DFT results

crystal & symmetry & system & theory & remark & result & measured \\
\hline
triclinic GaAlNa2S3Te & No. 1 & - & vdW-DF3-opt2 & - & energy of formation -1.04 eV/atom & - \\
alpha-Sc & - & - & optB88-vdW & - & density of states within about 0.4 eV of the Fermi level 1.789 states/eV per atom & - \\
tetragonal AuCs2Cl & No. 123 & - & r²SCAN & without LO-TO splitting & top optical phonon 113 cm-1 & - \\
tetragonal ZnCd2SeTe2 & No. 119 & +1.2% shear strain between [001] and [100] & HSE06 & - & mean distance to the nearest neighbour 2.674 Å; shortest distance from Te to its first shell of neighbours 2.668 Å; longest distance from Te to its first shell of neighbours 2.820 Å & - \\
monoclinic ScYRb2S4 & No. 10 & - & DD-RSH-CAM+SOC & - & computed band gap 3.71 eV & - \\
tetragonal Ru3Ta2La & No. 123 & - & optB88-vdW & doubtful: it includes the strain energy of another functional's geometry & energy of formation -0.33 eV/atom & - \\
trigonal Cd3Sb2 & No. 164 & on the lattice of In3Sb2 & LDA & - & density of states within about 0.2 eV of the Fermi level 0.488 states/eV per atom & - \\
trigonal MoSeTe & No. 156 & - & r2SCAN+rVV10 & - & volume 23.0 Å³/atom & - \\
Sc2RuCo & P4/mmm & - & PET-OMAD-S (machine-learned potential) & without LO-TO splitting & top optical phonon 310 cm-1 & - \\
SiO2 & C2 & - & non-SCC DFTB (tight binding) & - & volume 16.2 Å³/atom & SiO2 (P3221): volume = 12.56 Å³/atom (diffraction) \\
Pd2Ga3 & P-3m1 & on the lattice of Pd2Al3 & r2SCAN-L & - & density of states within about 0.2 eV of the Fermi level 0.290 states/eV per atom & - \\
hexagonal CoSiN2 & No. 194 & - & SCAN & - & density of states within about 0.2 eV of the Fermi level 0.717 states/eV per atom & - \\
orthorhombic ordered AlP0.75Sb0.25 & No. 38 & -1% uniaxial strain along [100] & r²SCAN & - & energy relative to the unstrained cell 0.871 meV/atom; uniaxial stress, positive in tension -1.238 GPa & - \\
orthorhombic Ti3O & No. 65 & - & WC & doubtful: it includes the strain energy of another functional's geometry & energy of formation -1.50 eV/atom & - \\
tetragonal Th4N4BrCl3 & No. 107 & - & PBEsol & - & volume 19.2 Å³/atom & - \\
rhombohedral Zr3N2 & No. 166 & - & OFR2 & - & density of states within about 0.2 eV of the Fermi level 0.487 states/eV per atom & - \\